Within HSE, the (11-20) facet of NaCuCl₂ [P3m1] (6.1 Å film) is found to have an ionisation energy of 6.08 eV.

Within HSE, rock salt CaO is found to have a calculated VBM–CBM gap of 5.32 eV. As measured, it has a band gap of 7.0 eV (NaCl type, approximate value).

Sulfur at the iodine position in K₃ClI₂ [P-3m1] (1 in 8) was studied in r²SCAN+D3(BJ), where its M_tot per cell equals 1 μB and its highest spin moment of any atom equals 0.787 μB.

Bromine at the sulfur position (4-fold site) in LaMo₆S₈ [R-3] (1 in 16) was studied in PET-OMAD-S (machine-learned potential), where its substitution energy equals 0.93 eV.

Within GGA-PBE, the (110) facet of Ta₂V₃CN₄ [I4/mmm] (6.3 Å film) is found to have a vacuum work function of 3.07 eV.

Within PW91, a (101) thin film of SrNi₂As₂ (about 8 Å thick (on the ordered crystal's own axes), with Ge for the outermost As) is found to have a calculated VBM–CBM gap of 0.00 eV.

Within GGA-PBEsol, the (110) facet of AlFe [Pm-3m] (10.1 Å film) is found to have a calculated VBM–CBM gap of 0.00 eV. In experiments on bulk AlFe (Pm-3m), the band gap is 0 eV (metallic, no gap).

Within GGA-PBEsol, AgReO₄ [I4₁/a] is found to have a calculated minimum direct band gap of 1.866 eV.